Calculated properties

PBEsol predicts that tetragonal CrNi$_{6}$Sb in P4/mmm (+1.6% uniaxial deformation along [110]) has a net magnetization of 0.30 μB per atom.

mBEEF predicts that tetragonal HfTiIr$_{2}$Co$_{2}$Ga$_{2}$ in P$\bar{4}$m2 has a net magnetization of 0.25 μB per atom.

PBEsol+SOC gives tetragonal CrPt$_{6}$Mn in P4/mmm a net magnetization of 0.84 μB per atom.

rSCAN gives cubic FeAu in Pm$\bar{3}$m (remark: not the ground state) a net magnetization of 1.60 μB per atom.

PBEsol+U predicts that TiFeO3 in R-3m (on the lattice of TiRuO3) has a net magnetization of 0.86 μB per atom.

LDA gives rhombohedral RuCo$_{3}$Ag in R3m (at a pressure of 4 GPa) a net magnetization of 0.93 μB per atom.

HSE03 predicts that hexagonal Mn$_{3}$PbGe$_{2}$ in P6/mmm has a net magnetization of 1.50 μB per atom.

As measured, Mn2FeGa (tetragonal Heusler (D0_22-type), I4/mmm) has a saturation moment per atom of 0.1775 μB (5 K, magnetometry). mBEEF predicts that cubic Mn$_{2}$FeGa in F$\bar{4}$3m has a net magnetization of 1.73 μB per atom.